Calculated properties

According to rev-vdW-DF2, Ir substituting for Rh (site 2 of 2) in La8Rh5Ag (I-4) (1 in 10) (remark: doubtful: it includes the strain energy of another functional's geometry) has a substitution energy E_sub of 0.09 eV.
At the r2SCAN+rVV10 level, C15 TiCo2 (Fd-3m) shows an electronic DOS in a window of about ±0.4 eV centered on the Fermi energy of 1.307 states/eV per atom.
At the TM level, the (10-10) face of ZrNb2CN2 (P-3m1) (5.5 Å slab) (remark: doubtful: it includes the strain energy of another functional's geometry) shows a specific surface energy of 2.76 J/m2.
According to r2SCAN+rVV10, the (110) face of B2 iron monosilicide (17.4 Å slab) (remark: doubtful: it includes the strain energy of another functional's geometry) has a specific surface energy of 2.17 J/m2.
According to PBEsol, Cu on the Co site (site 1 of 2) in MgCo (Fd-3m) (1 out of 12) has a substitution energy E_sub of 0.13 eV.
According to LDA, the (100) face of CuSn4 (P4/nbm) (6.3 Å slab) has a workfunction of 4.34 eV.
At the r²SCAN level, Ba on the Sr site (9-fold site) in Sr5MgZn2 (Fmmm) (1 out of 20) shows a substitution energy E_sub of 0.10 eV.
According to r²SCAN, neutral antisite Ga on the Ti sublattice (11-fold site) in Ti5GaSi2 (I4/mcm) (32-atom host supercell) has an average outward movement of the atoms coordinating the defect site of 0.018 Å and a largest displacement of a host atom of 0.083 Å.
At the HISS+SOC level, the (11-20) face of Ba2SnTe3 (P-3m1) (11.9 Å slab) shows a calculated VBM–CBM gap of 1.47 eV.
According to optB88-vdW, the (110) face of Ti2TaMn (P4/mmm) (12.6 Å slab) has an electronic DOS in a window of about ±0.2 eV centered on the Fermi energy of 0.979 states/eV per atom.
According to PBEsol, IrNi3Cu2 (P-3m1) has a V/N of 11.4 Å^3/atom.
At the r2SCAN+D3(BJ)-ATM level, the (100) face of cesium tetrafluoroantimonate (C2) (3.8 Å slab) shows a calculated lowest direct band-gap energy E_dir of 5.061 eV.
According to r²SCAN, Ta3NbRu4 (I4/mmm) (remark: doubtful: the cell and its end members may not have kept one structure) has a mixing energy relative to TaRu and NbRu in the P4/mmm structure of 0.112 meV per atom.
According to PBEsol, the (110) face of NaPSe3 (C2/m) (12.0 Å slab) has a specific surface energy of 0.12 J/m2.
At the GAM level, a sheet of RhAlCl6 shows an electron affinity (EA) of 4.97 eV.
At the r²SCAN level, Ga substituting for In in Ba2In2O5 (C2/m) (1 in 8) shows a calculated widest band gap in the vicinity of the Fermi level of 2.328 eV and a calculated energy gap between occupied and unoccupied states of 2.328 eV. As measured, Ba2In2O5 (Ima2) has an optical gap of 2.94 eV (at an unstated temperature, by diffuse reflectance spectroscopy, on a polycrystal).
At the PBEsol level, LuSeO3F (P21/m) shows a V/N of 15.8 Å^3/atom.
According to r²SCAN, Au on the Fe site (next to 4 Fe and 4 Ga) in D03 Fe3Ga (1 out of 24) has an electronic DOS in a window of about ±0.4 eV centered on the Fermi energy of 0.667 states/eV per atom, a spin polarization near E_F of -50.34 %, a net spin magnetisation per cell of 58.77 Bohr magnetons and a maximum spin magnetic moment on a single atom of 2.833 Bohr magnetons.
According to PBEsol, Nb4Se3S3 (Pm) has a V/N of 18.5 Å^3/atom.
According to HSE06, Ge4Sb2Te5Se (Pm) (remark: doubtful: it includes the strain energy of another functional's geometry) has a mixing energy relative to Ge2SbSe3 and Ge2SbTe3 in the P21/m structure of 0.068 meV per atom.
According to N12, Zn on the Mg site in MgCoAs (Pnma) (1 out of 8) has an electronic DOS in a window of about ±0.4 eV centered on the Fermi energy of 0.601 states/eV per atom, a spin polarization near E_F of 2.18 %, a net spin magnetisation per cell of 1.68 Bohr magnetons and a maximum spin magnetic moment on a single atom of 0.218 Bohr magnetons.
At the LDA level, a two-dimensional crystal of 1T-chromium ditelluride (N = 2 layers) shows a cleavage energy of 0.47 J/m2.
According to HSE06, the (110) face of Au8Ag3In2 (Cmmm) (14.0 Å slab) has a workfunction of 4.51 eV.
At the HSE06 level, the (11-20) surface of CaNiSi2 (P63/mmc) (3.8 Å film) shows a calculated VBM–CBM gap of 0.00 eV.